Compound; Symmetry; System; lab value; Theory; Remark; Result
GaN (gallium(III) nitride); P63/mmc, No. 194; in the AlN lattice; -; PBE; -; "mean distance to the nearest neighbour 1.914 Å; mean distance from the Ga site to its 5 nearest neighbours 1.983 Å"
LiAsF6 (lithium hexafluoroarsenate); R-3, No. 148; in the LiPtF6 lattice; -; vdW-DF-cx; -; calculated band gap 4.49 eV
fcc copper; -; -; volume 11.83 Å³/atom (diffraction); rev-vdW-DF2; -; volume 11.9 Å³ per atom
MoTaN2; C2/m, No. 12; -; -; PET-MAD-S 1.6 (machine-learned potential); -; volume 10.4 Å³ per atom
GaAl3O6; R-3; -1% biaxial strain in the (0001) plane; -; PBE; -; volume 9.4 Å³ per atom
La2MgSiO6; P4/mmm, No. 123; -; -; r²SCAN; -; calculated smallest direct gap 3.705 eV
GaS (gallium(II) sulfide); -; two-dimensional crystal, isotropic in-plane strain of -1.5%; -; HSE06@PBE; -; calculated smallest direct gap 4.088 eV
Mn2CaSb2; P-3m1, No. 164; -; -; PBE; -; net moment 0.00 μB per atom
BiCl3; -; sheet, -2.4% biaxial strain in its plane; -; PBE; -; electron affinity 3.84 eV
cubic PTO; Pm-3m, No. 221; Pmmm prior to relaxation; PbTiO3 (P4mm): volume 12.62 Å³/atom (298 K, diffraction); r²SCAN; -; volume 12.2 Å³ per atom
In4TeSe2S; Fmm2, No. 42; -; -; LAK; -; mean electron mass 0.40 electron masses
TiAlCN; R3m, No. 160; -; -; PBE; -; "density 4.381 g/cm³; mean distance to the nearest neighbour 2.080 Å; lattice constant a 3.012 Å; lattice constant c 14.60 Å; mean distance from the Al site to its 6 nearest neighbours 2.110 Å"
ReHf3S4Se4; P3m1, No. 156; at 4 GPa; -; SCAN; -; "density of states within about 0.4 eV of the Fermi level 0.278 states/eV per atom; spin polarisation near the Fermi level 5.58 %; largest spin moment on one atom 0.329 μB"
3C-gallium(III) phosphide; -; -; smallest direct gap 2.9 eV (0 K); HSE06@PBE; -; calculated smallest direct gap 2.840 eV
MoWSe2Te2; P3m1, No. 156; (0001) biaxial strain, ε∥ = +2.25%, ε⊥ = 0; -; PBE+D3(BJ); doubtful; mean electron mass 0.54 electron masses
MnP-type NiSi; Pnma; +2.4% biaxial strain in the (100) plane; unstrained NiSi (Pnma): volume 12.10 Å³/atom (diffraction); r²SCAN; -; volume 12.3 Å³ per atom
Ga2Mg3N4; C2/c, No. 15; -; -; PBE; -; calculated smallest direct gap 1.390 eV
B2PSb; R3m, No. 160; -; -; BLYP; doubtful: it includes the strain energy of another functional's geometry; energy of formation 0.14 eV per atom
LiAlCl4 (lithium aluminum chloride); -; two-dimensional crystal; -; PBE; without LO-TO splitting; top optical phonon 473 cm⁻¹
NiBr2 (nickel(II) bromide); R-3m, No. 166; +0.8% isotropic strain within the (0001) plane; unstrained NiBr2 (R-3m): band gap 3.5 eV (single crystal, 100 K, photoconductivity); vdW-DF-C09; -; calculated band gap 0.42 eV
MoWSe3Te; -; two-dimensional crystal, +0.75% in-plane uniaxial strain perpendicular to the shortest lattice vector; -; HSE06@PBE; -; calculated band gap 1.78 eV
monoclinic gallium(III) oxide; -; -; volume 10.44 Å³/atom (273 K, diffraction); PBEsol; -; volume 10.6 Å³ per atom
Nb2SC; Imm2, No. 44; -; -; r²SCAN; doubtful: it includes the strain energy of another functional's geometry; energy of formation -0.80 eV per atom
ZrSnO3; P4mm, No. 99; -; -; rVV10; -; hole mass (harmonic mean over directions) 0.531 m_e
VTaS5; Pmm2, No. 25; shear strain of +0.75% between the [100] and [010] directions; -; PBE+D3(BJ); -; "density of states within about 0.2 eV of the Fermi level 0.268 states/eV per atom; energy relative to the unstrained cell 0.079 meV/atom; shear stress 0.146 GPa"
ScN (scandium mononitride); F-43m, No. 216; in the InN lattice; unstrained ScN (rock-salt, Fm-3m): smallest direct gap 2.1 eV; HSE06; -; calculated smallest direct gap 3.614 eV
In8Te2Se5S; Pm, No. 6; -; -; PBE+D3(BJ); -; mean distance from the In site to its 4 nearest neighbours 2.721 Å
rutile-type beryllium fluoride; -; -; -; HSE06@PBE; -; calculated band gap 11.12 eV
PbAgLaSb; P4/nmm, No. 129; +3% isotropic strain within the (110) plane; -; PBE; -; "lattice constant a 4.687 Å; lattice constant c 10.43 Å; density 8.359 g/cm³; mean distance to the nearest neighbour 3.120 Å; shortest distance from Ag to its first shell of neighbours 2.950 Å; longest distance from Ag to its first shell of neighbours 3.575 Å"
Al7CoTi4; Imm2, No. 44; -3% isotropic strain within the (001) plane; -; PBE; -; "longest distance from Ti to its first shell of neighbours 3.016 Å; strain normal to the (001) plane 1.969 %"
Ti2AlTlS6; Pmm2, No. 25; -; -; PBE; doubtful: it relaxed to a cell whose proportions differ from the given one's by over 8%; bulk modulus 18 GPa
ordered Sn0.3Ge0.4Si0.3; Cm, No. 8; -; -; MACE-MPA-0 (machine-learned potential); -; volume 25.5 Å³ per atom